Calculated properties

ZrTiSi2 [Pmm2]
functional: r²SCAN+rVV10
density of states within about 0.2 eV of the Fermi level: 0.471 states/eV per atom
mean Fermi velocity: 4.558 10⁵ m/s

Sr$_6$Mn$_3$SnO$_{14}$ [Amm2]
functional: PBE+U
theoretical gap between filled and empty bands at the mesh's k-points, which can be wider than the band gap (0 if under 0.1 eV): 0.00 eV

InBr [Cmcm], lattice fixed to that of InI
functional: DFT-PBE
theoretical band gap: 1.7 eV
experiment: unstrained InBr (Cmcm): band gap 2.13 eV (single crystal, 2 K, wavelength-modulated absorption)

Ga₄TeSeS₂, two-dimensional crystal, biaxially strained in plane by +4%
functional: DFT (LDA)
remark: doubtful
hole mass (harmonic mean over directions): 1.466 m_e

WMo3O12 [Pm]
functional: DFT (LDA)
hole mass (harmonic mean over directions): 1.744 m_e

ordered Si$_{2.5}$Ge$_{0.5}$C$_2$ [R3m], at a pressure of 8 GPa
functional: DFT-PBEsol
change in volume: -4.565 %

ordered TiSi$_{0.5}$Ge$_{0.5}$ [C2/m]
functional: revTPSS
volume: 15 Å³ per atom

Fe₂BiTiO₆ [R3]
functional: CHGNet 0.3.0 (machine-learned potential)
lowest optical phonon at the zone centre (negative if imaginary): 86.45 cm⁻¹

ordered Sn$_{0.5}$Ge$_{0.5}$O$_2$ [P2$_1$/c], biaxially strained by +0.75% in the (100) plane
functional: PET-OMat-S (machine-learned potential)
volume: 11 Å³ per atom

TaSi$_2$ [Cmcm]
functional: DFT-PBEsol
density of states at the Fermi level: 0.436 states/eV per atom
energy relative to the Fddd structure: 190.0 meV/atom

MnFeCo$_6$ [P4/mmm], biaxially strained by -1.6% in the (110) plane
functional: DFT-PBEsol
remark: doubtful
density of states within about 0.2 eV of the Fermi level: 1.298 states/eV per atom
spin polarisation near the Fermi level: -31.56 %
largest spin moment on one atom: 2.429 μB
energy relative to the unstrained cell: 8.240 meV/atom
mean in-plane stress, positive in tension: -7.841 GPa

Al$_4$P$_2$AsSb [Cm], -3% [010] uniaxial strain
functional: PET-OMAD-S (machine-learned potential)
volume: 23 Å³ per atom